First-principles data

Task: estimate the HSE06 result for Ag12Ga3Au (space group Fmm2).
Answer: average volume per atom 17.3 Å3/atom

Q: What does PBEsol give for WIrCoCu (space group F-43m) (at 6 GPa)?
A: The average volume per atom is 12.8 Å3/atom.

Q: What does r2SCAN give for C1 S3 Sb2 Y6 (space group C2/m, No. 12)?
A: The N(E) within ~0.4 eV of EF is 0.292 states/eV per atom.

Q: What does r2SCAN+D3(BJ) give for Au1 S1 (space group Fm-3m, No. 225)?
A: The formation energy per atom is 0.09 eV/atom.

Q: What does r2SCAN give for Mg3 Nb2 O8 (space group C2/m, No. 12) (-3% uniaxial deformation along [100], cell otherwise fixed)?
A: The mean nearest-neighbor separation is 1.893 Å, the minimum first-shell distance around Mg is 2.040 Å and the distance from magnesium to the furthest atom in its first coordination sphere is 2.077 Å.

Q: What does PBEsol give for Bi1 Cs1 In1 K1 (space group R3m, No. 160)?
A: The lowest optical-branch frequency at the BZ center (negative for an imaginary mode) is 45.29 cm-1.

Task: estimate the HSE06 result for K1 Li1 Sb1 Tl1 (space group R3m, No. 160).
Answer: calculated energy band gap 0.64 eV

Q: What does HSE06 give for Al6 As1 In2 P1 Sb6 (space group Cm, No. 8) (biaxial ε∥ = -1.5%, (001) plane)?
A: The unit cell dimension a is 14.74 Å, the b-axis lattice constant is 8.497 Å, the unit-cell edge length c is 8.674 Å, the ρ_calc is 4.553 g cm⁻³, the mean nearest-neighbor separation is 2.554 Å and the minimum first-shell distance around Al is 2.429 Å.

Q: What does PBEsol give for Cl4 I2 K2 Sn1 (space group I4/mmm, No. 139) (lattice fixed to that of Rb2SnCl4I2)?
A: The reflectance at 589 nm is 13.35 %, the refractive index at 589 nm is 2.130, the k at 589 nm is 0.187, the refractive index at 193 nm is 1.945 and the k at 193 nm is 1.031.

Q: What does SevenNet-0 (machine-learned potential) give for BaSnScNbO6 (space group R3m)?
A: The Voigt–Reuss–Hill shear modulus is 38.72 GPa, the polycrystalline Young's modulus (Hill) is 104.2 GPa, the Voigt-Reuss-Hill Poisson ratio ν_VRH is 0.345, the longitudinal acoustic velocity (polycrystalline average) is 5.408 km s⁻¹, the polycrystalline shear wave velocity is 2.628 km s⁻¹ and the θD^el is 360.4 K.

Task: estimate the PBEsol result for Ni1 Pr1 Si1 (space group I4_1md, No. 109).
Answer: average volume per atom 18.3 Å3/atom

Task: estimate the LDA result for Co6Ga5Ge (space group Cmmm) (spins ferromagnetic).
Answer: N(E) within ~0.4 eV of EF 0.667 states/eV per atom, spin polarisation of the electronic states near the Fermi level 9.22 % and maximum local spin moment 0.264 μ_B

Task: estimate the PBEsol result for Na1 S4 Sc1 Sn1 (space group Imma, No. 74).
Answer: effective mass of electrons 0.20 m_e

Task: estimate the TM result for Fe1 Ir1 Pd6 (space group P4/mmm, No. 123) (remark: doubtful).
Answer: N(E) within ~0.2 eV of EF 1.206 states/eV per atom, spin polarisation of the electronic states near the Fermi level -7.18 % and maximum local spin moment 3.287 μ_B

Q: What does PBEsol give for F2 H1 Na1 (space group R-3m, No. 166)?
A: The average volume per atom is 11.9 Å3/atom.
As measured, it has a volume of 11.98 Å³/atom (diffraction).

Task: estimate the r2SCAN result for HfSc2PdCu2Zn3 (space group Amm2) (-1.5% biaxial strain in the (001) plane).
Answer: N(E) within ~0.2 eV of EF 0.667 states/eV per atom, energy difference ΔE with respect to the unstrained lattice 2.734 meV per atom and mean in-plane stress σ∥ (positive = tensile) -1.983 GPa